Within PBEsol, BaAlSiH [Cm, No. 8] (remark: doubtful) is found to have a volume of 20.3 Å³ per atom.
Within LDA, NiAs-type TiAs [P6_3/mmc, No. 194] is found to have a density of states within about 0.2 eV of the Fermi energy of 0.786 states/eV per atom and an average band velocity magnitude at EF of 3.040 10⁵ m/s.
Within r2SCAN, InAuPdSn [P3m1, No. 156] is found to have a lowest q = 0 optical phonon frequency ν_opt (minus sign if imaginary) of 78.04 cm^-1.
antifluorite Na2Te was studied in r2SCAN, where its effective mass of electrons equals 0.24 mₑ.
Within PBEsol, Ga2AlN3 [I-4m2, No. 119] ((001) biaxial strain, ε = -0.5%) is found to have a Hill-averaged shear modulus GH of 109.3 GPa, an isotropic Young's modulus in the Voigt–Reuss–Hill (VRH) scheme of 276.9 GPa, a C11 of 382.4 GPa, a C12 of 57.23 GPa and a C13 of 154.8 GPa.
Within PBEsol, wurtzite BP [P6_3mc, No. 186] ((0001) biaxial strain, ε = +1%) is found to have an a-axis length of 3.211 Å, a unit cell dimension c of 5.269 Å, a density of 2.949 g cm⁻³, a ⟨dNN⟩ of 1.967 Å, a smallest first-neighbour distance of boron of 1.967 Å and a longest B–neighbour distance in the first coordination sphere of 1.976 Å. Experiment gives unstrained BP (cubic, F-43m) a density of 2.9 g/cm³ (298 K).
Cu3Au-type ZrIr3 was studied in PET-MAD-S 1.6 (machine-learned potential) (remark: without LO-TO splitting), where its top zone-centre optical mode equals 209 cm^-1.
Within PET-OMAD-S (machine-learned potential), MgAl2O4 spinel (at p = 3 GPa) is found to have a mean κ_lat (T = 300 K) of 33.52 W/m·K and a mean κ_lat of the monoisotopic crystal at T = 300 K of 33.97 W/m·K. In experiments on MgAl2O4 (spinel, Fd-3m) at ambient pressure, the thermal conductivity is 14.6 W/(m K) (298 K).
L10 PtZn was studied in PET-OMAD-S (machine-learned potential), where its bulk modulus B equals 187 GPa.
Within PBE, rock-salt HfC [Fm-3m, No. 225] is found to have a volume of 12.6 Å³ per atom.
fluorite-type LuH2 [Fm-3m] was studied in PBE, where its density of states within about 0.2 eV of the Fermi energy equals 0.194 states/eV per atom and its average band velocity magnitude at EF equals 7.176 10⁵ m/s.
Within GW (G0W0@PBE), alpha-LiAlO2 [R-3m, No. 166] (at p = 4.5 GPa) is found to have a computed VBM–CBM gap of 9.60 eV.
Au5Pd [R32, No. 155] was studied in optB86b-vdW, where its density of states within about 0.2 eV of the Fermi energy equals 0.316 states/eV per atom.
Within PET-OMat-S (machine-learned potential), ReAl2 [P6_3/mmc, No. 194] is found to have a C44 of 168.4 GPa and a ν_VRH of 0.309.
ZnSiN2 [P3m1, No. 156] was studied in PBEsol (remark: doubtful), where its one-third of the trace of the high-frequency dielectric tensor equals 5.929 and its orientationally averaged refractive index in the long-wavelength limit equals 2.435. When ZnSiN2 (Pna21) is measured, the refractive index is 2.179 (film, at 676.4 nm, in the basal plane, TE min guided mode, assumed to be n_x).
fluorite-type PtGa2 ([110], [001] shear strain component = +3.38%) was studied in PBEsol, where its bulk resistivity at room temperature equals 11.3 μΩ cm. Measurements on unstrained PtGa2 (Fm-3m) find a resistivity of 19.05 μΩ cm (single crystal, 293 K, four-probe).
CaC2-type LaC2 was studied in PBEsol, where its lowest q = 0 optical phonon frequency ν_opt (minus sign if imaginary) equals 288.1 cm^-1.
Within PBE, α-GeTe [R3m, No. 160] ((0001) biaxial strain, ε = -2%) is found to have a computed VBM–CBM gap of 0.43 eV. As measured, unstrained GeTe (distorted rock salt, R3m) has a band gap of 0.6 eV.
TaNb2CN2 [P-6m2] was studied in PBEsol, where its volume equals 10.8 Å³ per atom.
Na4H3Cl [Pm-3m, No. 221] was studied in PBEsol, where its static εr equals 27.9.
LaZn [Pm-3m] (-1.5% biaxial strain in the (110) plane) was studied in PET-OMat-S (machine-learned potential), where its lowest q = 0 optical phonon frequency ν_opt (minus sign if imaginary) equals 109.5 cm^-1.
Within PBE, L12 Ni3Si (+1.6% [111] uniaxial strain) is found to have an average band velocity magnitude at EF of 1.613 10⁵ m/s, an E_strained − E_unstrained of 2.684 meV per atom and a tension-positive uniaxial stress of 4.923 GPa.
ZrGa2Al [Fm-3m, No. 225] was studied in SevenNet-l3i5 (machine-learned potential), where its volume equals 18.1 Å³ per atom.
Sr3Ca [Pm-3m, No. 221] was studied in PET-OMAD-S (machine-learned potential), where its Hill-averaged shear modulus GH equals 6.99 GPa, its isotropic Young's modulus in the Voigt–Reuss–Hill (VRH) scheme equals 17.77 GPa, its highest Gamma-point phonon wavenumber of the calculated cell equals 124.4 cm^-1, its ΔE_mix vs. Fm-3m Ca and Fm-3m Sr equals 8.792 meV per atom and its ν_VRH equals 0.271.
CaZn2As2 [P-3m1] (at 4 GPa) was studied in PBEsol, where its ΔV/V0 equals -5.374 %.
1T-PdTe2 was studied in PBEsol, where its density of states within about 0.2 eV of the Fermi energy equals 0.479 states/eV per atom, its average band velocity magnitude at EF equals 6.661 10⁵ m/s, its free-carrier plasma energy averaged over all directions equals 5.695 eV, its intraband plasma frequency ωp (E ∥ ab) equals 5.853 eV, its free-carrier plasma energy in the c direction equals 5.364 eV and its (ρλ)_avg over directions equals 12.84 10⁻¹⁶ Ω m². In experiments on it, the plasma energy is 4.5 eV (roughly, in the basal plane, at a low temperature, from the optical conductivity's spectral weight, on a single crystal) and the plasma energy is 4.5 eV (in the basal plane, 10 K, infrared reflectivity).
RhRu3 [P-6m2] was studied in PBEsol (remark: without LO-TO splitting), where its top zone-centre optical mode equals 271 cm^-1.
C [Fd-3m] (+1.6% uniaxial strain along [001], other dimensions held) was studied in RPBE, where its E_strained − E_unstrained equals 4.514 meV per atom and its tension-positive uniaxial stress equals 16.08 GPa.
Within r2SCAN, cubic HfB is found to have a volume of 14.0 Å³ per atom.
Within PBE, In2BPAs2 [I-4m2, No. 119] is found to have a ΔEf of 0.10 eV/atom.
Within optB88-vdW, γ-TiAl ((001) biaxial strain, ε = +3%) (remark: doubtful) is found to have an E_strained − E_unstrained of 13.25 meV per atom.
Within PBEsol, chalcopyrite CuAlS2 is found to have a volume of 18.1 Å³ per atom. When CuAlS2 (I-42d) is measured, the volume is 18.38 Å³/atom (diffraction).